DFT results

crystal  symmetry  functional  result  experimental value
NiCr$_3$H$_4$  #123  r2SCAN  heat of formation 0.0 eV atom⁻¹  -
Os$_2$ScSb  #225  r2SCAN  heat of formation -0.2 eV atom⁻¹  -
NiMoB$_2$  #38  r2SCAN  magnetic moment 0.0 μB/atom  -
Li4HfTiN4  P2/m  r2SCAN  heat of formation -1.3 eV atom⁻¹  -
Ni2Sc2Se3  Imm2  r2SCAN  volume per atom 20 Å^3/atom  -
TcSc  #51  r2SCAN  heat of formation 0.0 eV atom⁻¹  -
CdLi$_2$GeS$_4$  #82  vdW-DF3-opt2  volume per atom 21 Å^3/atom  CdLi2GeS4 (Pmn21): volume 21.10 Å³/atom (296 K, diffraction)
PdAs$_3$  #204  PBEsol  magnetic moment 0.0 μB/atom  -
K$_2$S$_3$Ti  C2/c, monoclinic  HSE06  theoretical smallest direct band-gap energy E$_g$,dir 2.12 eV  -
TaLi$_6$KO$_6$  #166  r2SCAN  volume per atom 10 Å^3/atom  -
Ga$_2$Ca  #194  r2SCAN  theoretical density 4.74 g/cm^3; formation energy with respect to competing phases -36 meV/atom; E$_{coh}$ 3.19 eV atom⁻¹; N(E$_F$) 0.09 per eV per atom  -
Ba3Cu2S2F4  I4/mmm  optB86b-vdW  volume per atom 19 Å^3/atom  -
NaTi2CO2  P-3m1, #164  r2SCAN+rVV10  smallest principal plasma frequency ħω_p 0.51 eV; solar absorptance of a flat surface 58 %; plasmonic figure of merit −ε′/ε″ at 633 nm 0.00; reflectance (633 nm) 40 %  -
ScLiS$_2$  #166  HSE06  theoretical smallest direct band-gap energy E$_g$,dir 3.64 eV  -
AuRbCs  #63  PBEsol  magnetic moment 0.0 μB/atom  -
Cu$_4$Li$_3$Se$_4$  #12  r2SCAN+rVV10  magnetic moment 0.0 μB/atom  -